According to non-SCC DFTB (tight binding), alpha-cristobalite SiO2 has a volume of 14 Å³/atom. In the lab, SiO2 (P43212) shows a volume of 14.27 Å³/atom (diffraction).
At the PBEsol+D3(BJ) level, wurtzite ZnO (space group P63mc) shows a volume of 12 Å³/atom. Experiment gives it a volume of 11.90 Å³/atom (298 K, diffraction).
According to PBEsol, La3YO6 (space group P3m1) has a volume of 15 Å³/atom.
At the PBEsol level, FePtNi2 (space group Pmmm) shows a volume of 12 Å³/atom.